DFT results

1. BaMgSe2 (Cmcm, no. 63): r2SCAN electron effective mass m* 0.46 m₀
2. KMnSe2 (I-4m2, no. 119), on the lattice of KMnTe2: PBEsol average distance from each atom to its closest neighbor 2.779 Å, Se-site bond length averaged over the 2 nearest neighbours 2.454 Å
3. Mg2Zn2STeSe2 (Pmm2, no. 25): TASK electron effective mass m* 0.23 m₀
4. gray selenium, +1% uniaxial strain along [0001]: r2SCAN+D3(BJ) volume per atom 27.0 A^3/atom; vs measured: unstrained Se (P3121): volume = 27.26 Å³/atom (diffraction)